Task: estimate the PET-MAD-S 1.6 (machine-learned potential) result for 10H-ZnS.
Answer: V/N 20 Å^3/atom
Experimentally, it has a volume of 19.76 Å³/atom (10-layer polytype, diffraction).

Task: estimate the PBEsol result for AlGaSc₂N₄ in P3m1 (biaxially strained by -1% in the (0001) plane).
Answer: V/N 12 Å^3/atom

Task: estimate the MACE-MPA-0 (machine-learned potential) result for GaInS₃ in R32.
Answer: wavenumber of the lowest-lying optical phonon at the Brillouin zone centre (negative if imaginary) 57.53 1/cm

Q: What does PBE give for a nanosheet of MoWO₆ (remark: doubtful)?
A: The E_vac − E_VBM is 8.8 eV.

Q: What does PBE give for Al₉Nb₃Ti₄ in P4/mmm?
A: The theoretical band gap Eg is 0.0 eV.

Q: What does PBEsol give for HfGe2Si3N8 in C2 (-1% biaxial strain in the (001) plane) (remark: doubtful)?
A: The hole effective mass (harmonic mean over directions) is 1.487 mₑ.

Task: estimate the PET-OMAD-S (machine-learned potential) result for ZnSnO3 in R3c (+3% biaxial strain in the (0001) plane, other dimensions held).
Answer: energy relative to the unstrained structure 26.28 meV/atom and average in-plane stress (tensile positive) 11.65 GPa

Task: estimate the HSE06@PBE result for NbBiSr₂O₆ in I4/m (at a pressure of 7.5 GPa).
Answer: theoretical band gap Eg 3.3 eV

Task: estimate the optB88-vdW result for Zr₃HfSe₈ in P-3m1 (biaxially strained by +1.6% in the (0001) plane).
Answer: wavenumber of the lowest-lying optical phonon at the Brillouin zone centre (negative if imaginary) 53.89 1/cm

Task: estimate the PBEsol result for LaCuCs₂Cl₆ in Fm-3m (at a pressure of 2 GPa).
Answer: V/N 27 Å^3/atom

Task: estimate the PBE result for Mo₇WN₈ in P3m1 (biaxially strained by -4.5% in the (0001) plane).
Answer: strain perpendicular to the (0001) plane 3.192 %

Task: estimate the PET-OMat-S (machine-learned potential) result for Ga₂InP₃ in I-4m2 (biaxially strained by +2.25% in the (110) plane).
Answer: V/N 23 Å^3/atom